Simulation summary

SevenNet-0 (machine-learned potential) run on CoCuVY [Amm2] (remark: without LO-TO splitting) finished: highest zone-center phonon frequency = 241 cm⁻¹
LDA run on wurtzite ZnS [P63mc], +2.25% uniaxial strain along [0001] (remark: without LO-TO splitting) finished: highest zone-center phonon frequency = 338 cm⁻¹ [experiment: unstrained ZnS (F-43m): highest zone-centre phonon 277 cm⁻¹ (Raman scattering at room temperature)]
MACE-MPA-0 (machine-learned potential) run on NaCl-type ScSe, +1.6% uniaxial strain along [111] (remark: without LO-TO splitting) finished: highest zone-center phonon frequency = 192 cm⁻¹
LDA run on GaAl2AsSb2 [Imm2] (remark: without LO-TO splitting) finished: highest zone-center phonon frequency = 354 cm⁻¹
PET-OMat-S (machine-learned potential) run on Ni4InGaSn2 [Pmmm] (remark: without LO-TO splitting) finished: highest zone-center phonon frequency = 210 cm⁻¹
LDA run on 1T-Se2Sn [P-3m1] (remark: without LO-TO splitting) finished: highest zone-center phonon frequency = 242 cm⁻¹
MACE-MPA-0 (machine-learned potential) run on Mg3SeTe2 [P-6m2] (remark: without LO-TO splitting) finished: highest zone-center phonon frequency = 288 cm⁻¹
SevenNet-l3i5 (machine-learned potential) run on SnMoO5 [Amm2] (remark: without LO-TO splitting) finished: highest zone-center phonon frequency = 830 cm⁻¹
MACE-MPA-0 (machine-learned potential) run on Ba2O6PbSn [P4/mmm] (remark: without LO-TO splitting) finished: highest zone-center phonon frequency = 636 cm⁻¹
PET-OMat-S (machine-learned potential) run on MgNa2Sn [P6_3/mmc], +1.5% biaxial strain in the (0001) plane (remark: without LO-TO splitting) finished: highest zone-center phonon frequency = 214 cm⁻¹
PET-OMAD-S (machine-learned potential) run on Hg5S4Se [I-4m2] (remark: without LO-TO splitting) finished: highest zone-center phonon frequency = 261 cm⁻¹
PBE+D3(BJ) run on PtS4Zr [P2/m] (remark: without LO-TO splitting) finished: highest zone-center phonon frequency = 341 cm⁻¹
PET-OMAD-S (machine-learned potential) run on H4N2TeZn [P2_1] (remark: without LO-TO splitting) finished: highest zone-center phonon frequency = 3311 cm⁻¹
LDA run on Mg2ZnO3 [P-3m1] (remark: without LO-TO splitting) finished: highest zone-center phonon frequency = 634 cm⁻¹
PBE+D3 run on H2O2Zn, 2D form, +0.5% biaxial strain in its plane (remark: without LO-TO splitting) finished: highest zone-center phonon frequency = 3690 cm⁻¹
r2SCAN run on CuH3K [I4/mcm], -2.4% uniaxial strain along [110] (remark: doubtful: the cells may differ in a second way, such as a distortion that only some of them made, so their differences needn't come from the stated change; without LO-TO splitting) finished: highest zone-center phonon frequency = 1652 cm⁻¹